{"formula": "CrF2", "sg": "P21/c", "case": "+2.4% biaxial strain in the (100) plane, other dimensions held", "xc": "PBE+D3(BJ)", "maximum local spin moment [Bohr magnetons]": 3.077, "E_strained − E_unstrained [meV atom⁻¹]": 6.947, "average in-plane stress (σ_xx + σ_yy)/2 (tensile > 0) [GPa]": 3.464, "observed": "unstrained CrF2 (P21/c): ordered moment 3.96 μB (for Cr, 4.2 K)"}
{"formula": "AlScN2", "sg": "R-3m", "case": "+2% [11-20] uniaxial strain", "xc": "PET-OMat-S (machine-learned potential)", "remark": "without LO-TO splitting", "highest Γ-point phonon frequency [1/cm]": 660}
{"formula": "PbSiGe2", "sg": "P3m1", "xc": "WC", "DOS within ~0.4 eV of E_F [states/eV per atom]": 0.163}
{"formula": "Mo3V3Ti2", "sg": "Pmm2", "xc": "DFT (r2SCAN)", "theoretical band-gap energy [eV]": 0.00}
{"formula": "NaAu2ClBr2", "sg": "P3m1", "case": "at a pressure of 1 GPa", "xc": "DFT-PBE", "atomic volume [Å³ per atom]": 23.7}
{"formula": "cubic perovskite MgCsF3", "case": "[111] axis strained by +3%, remaining dimensions unchanged", "xc": "HSEsol", "theoretical band-gap energy [eV]": 8.69}
{"formula": "IrSi", "sg": "F-43m", "case": "at a pressure of 12 GPa", "xc": "RPBE", "atomic volume [Å³ per atom]": 18.1, "observed": "IrSi (Pnma) at ambient pressure: volume 13.99 Å³/atom (diffraction)"}
{"formula": "Ag2Ba2CSe", "sg": "P-6m2", "case": "at a pressure of 1 GPa", "xc": "DFT-PBEsol", "remark": "doubtful", "DOS within ~0.2 eV of E_F [states/eV per atom]": 0.093}
{"formula": "PbSrPBr", "sg": "Pmm2", "xc": "LAK", "atomic volume [Å³ per atom]": 42.7}
{"formula": "ZnMg3Se4", "sg": "R-3m", "xc": "DFT-PBE", "conduction-band effective mass [mₑ]": 0.26}
{"formula": "NbSiC2", "sg": "P3m1", "xc": "PET-OMat-S (machine-learned potential)", "Voigt–Reuss–Hill shear modulus [GPa]": 62.22, "E_VRH [GPa]": 168.0, "elastic stiffness constant C11 [GPa]": 318.8, "elastic stiffness constant C12 [GPa]": 100.6, "elastic stiffness constant C13 [GPa]": 117.1, "elastic stiffness constant C33 [GPa]": 383.6}
{"formula": "TiSiO4", "sg": "F-43m", "case": "on the lattice of GeSiO4", "xc": "DFT-PBEsol", "avg. NN distance at the Ti site (4 neighbors) [Å]": 1.744}
{"formula": "Ge-III", "xc": "HSE06@PBE", "theoretical E_g (direct) [eV]": 0.668}
{"formula": "TaSi3C4", "sg": "Cm", "case": "biaxially strained by +1.5% in the (100) plane", "xc": "PET-OMat-S (machine-learned potential)", "atomic volume [Å³ per atom]": 11.2}
{"formula": "SnVAs2Cl2", "sg": "P2/m", "case": "at a pressure of 0.5 GPa", "xc": "DFT (LDA)", "net magnetization [μB per atom]": 0.08}
{"formula": "TaSiCSn", "sg": "P3m1", "xc": "MACE-MPA-0 (machine-learned potential)", "E_form [eV per atom]": 0.48}